DFT results

Crystal & Symmetry & Case & Functional & Remark & Result & expt. \\
\hline
trigonal Fe$_{2}$PtNi$_{9}$ & P-3m1 & (0001) surface plane, 18.6 Å film & r2SCAN meta-GGA & - & magnetic moment per atom 1.12 μB per atom & - \\
wurtzite MgSe & P6$_{3}$mc & (10-10) surface plane, 14.6 Å film & DFT (PBEsol) & - & ionization potential (IP) 6.24 eV & - \\
rhombohedral CdPSe$_{3}$ & R-3 & two-dimensional structure, 1 layer & rev-vdW-DF2 & - & directionally averaged hole effective mass (harmonic mean) 0.523 m_0 & - \\
trigonal ordered Ga$_{0.5}$Al$_{0.5}$N & P3m1 & (11-20) surface plane, 7.9 Å film & PBEsol+D3(BJ) & doubtful: it includes the strain energy of another functional's geometry & surface energy σ 2.53 J m⁻² & - \\
rhombohedral NaTaO$_{3}$ & R-3 & - & r²SCAN+D3(BJ) & - & V/N 12.6 Å^3/atom & NaTaO3 (Pnma): volume = 11.74 Å³/atom (diffraction) \\
monoclinic Ta$_{2}$NbCo$_{8}$Al & C2/m & - & r2SCAN meta-GGA & doubtful: it includes the strain energy of another functional's geometry & formation energy referenced to the C2/m phases of Ta$_{3}$Co$_{8}$Al and Nb$_{3}$Co$_{8}$Al 0.543 meV per atom & - \\
hexagonal RuIr & P-6m2 & (11-20) surface plane, 9.6 Å film & MACE-MPA-0 (machine-learned potential) & - & surface energy σ 3.15 J m⁻² & - \\
orthorhombic ScPdSb & Imm2 & point defect Sb$_\text{Sc}^{×}$, under +0.75% of biaxial strain in the (110) plane (on the ordered crystal's own axes), 24-atom cell, from the pure elements & DFT-LDA & doubtful: it includes the strain energy of another functional's geometry & formation enthalpy 3.02 eV & - \\
InGaAl4N6 & Cm & neutral N-site vacancy (site 5 of 6), 36-atom supercell & PBE+D3 & doubtful: the moment doesn't fit the electron count, so bands are partly filled on this k-mesh & total magnetic moment per cell 0.672 μB; largest local magnetic moment (spin contribution) 0.053 μB & - \\
PtAu & R-3m & (11-20) surface, 4.2 Å film & DFT (PBEsol) & - & surface energy σ 1.89 J m⁻² & - \\
monoclinic YNbO$_{4}$ & P2/c & - & SevenNet-l3i5 (machine-learned potential) & without LO-TO splitting & maximum zone-center phonon frequency (no LO-TO splitting) 772 cm^-1 & YNbO4 (M fergusonite (monoclinic), C2/c): highest zone-centre phonon = 815 cm⁻¹ (powder, Raman-active modes only, Raman spectroscopy) \\
wurtzite MgTe & P6$_{3}$mc & (10-10) surface plane, 4.0 Å film & DFT (PBE) & - & ionization potential (IP) 5.81 eV & - \\
Si2N2O & Cmc21 & neutral N vacancy, 30-atom cell & r²SCAN+D4 & - & total magnetic moment per cell 1 μB; largest local magnetic moment (spin contribution) 0.184 μB & - \\
tetragonal Ba$_{2}$ZrPbO$_{6}$ & I4/m & point defect N$_\text{O}$ (4-fold site), 16.7% N & mBJ & - & total magnetic moment per cell 1 μB; largest local magnetic moment (spin contribution) 0.587 μB & - \\
rhombohedral FeCo$_{3}$S$_{8}$ & R-3 & - & DFT (PBEsol) & - & length of lattice vector a 7.607 Å; lattice constant c 9.321 Å & - \\
orthorhombic ordered NiGe$_{0.5}$Si$_{0.5}$ & Pmm2 & (110) surface plane, 9.1 Å film & DFT (PBE) & - & surface energy σ 0.74 J m⁻² & - \\